Calculations on argutite (GeO2) (-2% uniaxial strain along [100]) with HSE06+D3(BJ) yield a computed energy gap of 3.63 eV. Experiment gives unstrained GeO2 (rutile, P42/mnm) a band gap of 4.68 eV (10 K, optical absorption). With hybrid DFT (HSE06), we obtain for LaNaO6Zr2 (#44) (+5.4% shear strain between [010] and [001]) a computed energy gap of 5.15 eV. With MACE-MPA-0 (machine-learned potential), we obtain for K3TaNb2O9 (Amm2) a lowest optical-branch frequency at the BZ center (negative for an imaginary mode) of -81.11 1/cm. With DFT-PBE, we obtain for GeO8Si3 (#12) (+2% biaxial strain in the (100) plane) a reciprocal of the direction-averaged inverse hole effective mass of 1.337 mₑ.